Calculated properties

antifluorite potassium telluride, under 1.5 GPa pressure
functional: DFT (LDA)
volume: 38.4 Å³/atom
observed: K2Te (Fm-3m) at ambient pressure: volume = 46.50 Å³/atom (diffraction)

2H-aluminum nitride, -2.25% strain applied along the [11-20] axis
functional: DFT-PBEsol
volume: 10.4 Å³/atom
observed: unstrained AlN (P63mc): volume = 10.43 Å³/atom (diffraction)

delafossite silver indium oxide
functional: WC
volume: 14.9 Å³/atom
observed: volume = 14.63 Å³/atom (diffraction)

hexagonal close-packed yttrium
functional: DFT-PBEsol
volume: 31.4 Å³/atom
observed: volume = 33.01 Å³/atom (diffraction)